DFT results

Mo₄N₃ in I4/mmm (same cell size and shape as Ti₄N₃) was studied in DFT (LDA), where its mean density of states in a window of roughly ±0.2 eV centred on EF equals 0.859 states/eV per atom.
Within DFT (LDA), MgNbFe₂ in Fm3̄m is found to have a mean density of states in a window of roughly ±0.2 eV centred on EF of 1.073 states/eV per atom, a mean carrier speed at the Fermi energy of 2.369 10⁵ m/s, a spin polarization near the Fermi level of -45.10 % and a largest atomic spin magnetic moment of 0.322 Bohr magnetons.
Within DFT-PBEsol, V₂AlC (vanadium aluminum carbide) in R3̄m is found to have a mean density of states in a window of roughly ±0.2 eV centred on EF of 0.821 states/eV per atom, a mean carrier speed at the Fermi energy of 2.468 10⁵ m/s and an energy difference ΔE with respect to the P63/mmc phase of 89.51 meV/atom.
Within WC, Sc5AuAg4 in P4/mmm is found to have a mean density of states in a window of roughly ±0.2 eV centred on EF of 0.871 states/eV per atom.
Y₄Pt₃Ga in Pmm2 (-1% isotropic strain within the (001) plane) was studied in DFT-HSE06, where its mean density of states in a window of roughly ±0.2 eV centred on EF equals 0.621 states/eV per atom, its elastic strain energy equals 1.957 meV/atom and its mean in-plane stress σ∥ (positive = tensile) equals -1.390 GPa.
Within LDA+SOC, Y2CoPt3Si4 in P-4m2 is found to have a mean density of states in a window of roughly ±0.2 eV centred on EF of 0.534 states/eV per atom, a largest atomic spin magnetic moment of 0.592 Bohr magnetons and a max. abs. orbital moment on a single atom of 0.020 Bohr magnetons.
Ca₂Mo₂NO₅ in P4/mmm (same cell size and shape as Sr₂Mo₂NO₅) was studied in DFT (LDA), where its mean density of states in a window of roughly ±0.2 eV centred on EF equals 0.250 states/eV per atom.
Within DFT-r2SCAN, ScZr₈ in P6/mmm is found to have a mean density of states in a window of roughly ±0.2 eV centred on EF of 0.590 states/eV per atom.
Within MS2, Fe3Ge in Fm-3m (+1% uniaxial strain along [111]) is found to have a mean density of states in a window of roughly ±0.2 eV centred on EF of 0.830 states/eV per atom, a mean carrier speed at the Fermi energy of 3.311 10⁵ m/s, a spin polarization near the Fermi level of -29.76 %, a largest atomic spin magnetic moment of 2.418 Bohr magnetons, an elastic strain energy of 1.530 meV/atom and a uniaxial stress (+ tensile, − compressive) of 0.503 GPa. Experimentally, unstrained Fe3Ge (Pm-3m) has an ordered moment of 2.2 μB (for Fe, magnetization and Mossbauer spectroscopy).
Within TASK, Ti₂CoAl₅ in P4/mmm (at 1.5 GPa) (remark: doubtful: the run may have ended in a false, metastable or unconverged electronic or spin state) is found to have a mean density of states in a window of roughly ±0.2 eV centred on EF of 0.439 states/eV per atom, a spin polarization near the Fermi level of -33.54 % and a largest atomic spin magnetic moment of 1.362 Bohr magnetons.
Heusler MnFe₂Si (+1.5% isotropic strain within the (001) plane) was studied in MS-B86bl, where its mean density of states in a window of roughly ±0.2 eV centred on EF equals 0.526 states/eV per atom, its mean carrier speed at the Fermi energy equals 1.780 10⁵ m/s, its spin polarization near the Fermi level equals 99.34 %, its largest atomic spin magnetic moment equals 2.538 Bohr magnetons and its mean in-plane stress σ∥ (positive = tensile) equals 1.303 GPa.
Within DFT-PBEsol, Cd₅S₂Te₃ in R3̄m is found to have a mean density of states in a window of roughly ±0.2 eV centred on EF of 0.266 states/eV per atom.
Within r²SCAN+D3(BJ), In₂S₂Te in R3m is found to have a mean density of states in a window of roughly ±0.2 eV centred on EF of 0.230 states/eV per atom.
RhAgCu₂ in Pmm2 was studied in DFT-PBEsol, where its mean density of states in a window of roughly ±0.2 eV centred on EF equals 0.710 states/eV per atom, its G_VRH equals 55.29 GPa, its VRH Young's modulus equals 150.2 GPa, its Poisson's ratio (Voigt–Reuss–Hill average) equals 0.359, its longitudinal wave speed cL in a polycrystal equals 4.884 km s⁻¹ and its polycrystalline transverse sound velocity equals 2.292 km s⁻¹.
Within DFT-r2SCAN, Ti₄CrC₂N₃ in I4mm (remark: not the ground state) is found to have a mean density of states in a window of roughly ±0.2 eV centred on EF of 0.435 states/eV per atom, a spin polarization near the Fermi level of 26.07 % and a largest atomic spin magnetic moment of 2.112 Bohr magnetons.
CoIrSi₄ in P4/mmm was studied in DFT-PBEsol, where its mean density of states in a window of roughly ±0.2 eV centred on EF equals 0.336 states/eV per atom, its G_VRH equals 57.39 GPa, its VRH Young's modulus equals 156.1 GPa, its elastic constant C11 equals 256.8 GPa, its elastic constant C12 equals 119.3 GPa and its elastic constant C13 equals 167.9 GPa.
Within rMS-RPBEl, HfPdRuGa in F4̄3m is found to have a mean density of states in a window of roughly ±0.2 eV centred on EF of 0.646 states/eV per atom and a mean carrier speed at the Fermi energy of 4.118 10⁵ m/s.
Within AM05, CaCoGe in P4/nmm (at 6 GPa) is found to have a mean density of states in a window of roughly ±0.2 eV centred on EF of 0.664 states/eV per atom.
Within WC, NbV₄Rh₅ in P4/mmm is found to have a mean density of states in a window of roughly ±0.2 eV centred on EF of 1.087 states/eV per atom.
MnRh₂In in P4/mmm (-1% isotropic strain within the (001) plane) was studied in DFT-r2SCAN, where its mean density of states in a window of roughly ±0.2 eV centred on EF equals 0.411 states/eV per atom, its mean carrier speed at the Fermi energy equals 4.247 10⁵ m/s, its spin polarization near the Fermi level equals 44.30 %, its largest atomic spin magnetic moment equals 4.014 Bohr magnetons, its elastic strain energy equals 2.315 meV/atom and its mean in-plane stress σ∥ (positive = tensile) equals -2.416 GPa.
Within vdW-DF2, MnNi₂Al in P4/mmm is found to have a mean density of states in a window of roughly ±0.2 eV centred on EF of 0.484 states/eV per atom, a mean carrier speed at the Fermi energy of 3.883 10⁵ m/s, a spin polarization near the Fermi level of -37.14 % and a largest atomic spin magnetic moment of 3.204 Bohr magnetons.
Within DFT-HSE06, Co₂Pt₄AuCu in P4mm (-1.5% isotropic strain within the (110) plane) is found to have a mean density of states in a window of roughly ±0.2 eV centred on EF of 0.335 states/eV per atom, a spin polarization near the Fermi level of -23.47 % and a largest atomic spin magnetic moment of 2.405 Bohr magnetons.
α-cobalt in P6₃/mmc was studied in r²SCAN+SOC, where its mean density of states in a window of roughly ±0.2 eV centred on EF equals 0.788 states/eV per atom, its largest atomic spin magnetic moment equals 1.784 Bohr magnetons, its max. abs. orbital moment on a single atom equals 0.083 Bohr magnetons and its energy difference ΔE with respect to the Pm3̄n phase equals -59.72 meV/atom. Experimentally, it has an ordered moment of 1.72 μB (for Co, 0 K, neutron diffraction).
TaIr₃Ga₂ in P4/mmm (at 5 GPa) was studied in DFT-HSE06, where its mean density of states in a window of roughly ±0.2 eV centred on EF equals 0.217 states/eV per atom, its G_VRH equals 133.1 GPa, its VRH Young's modulus equals 347.5 GPa, its elastic constant C11 equals 500.0 GPa, its elastic constant C12 equals 187.4 GPa and its elastic constant C13 equals 212.9 GPa.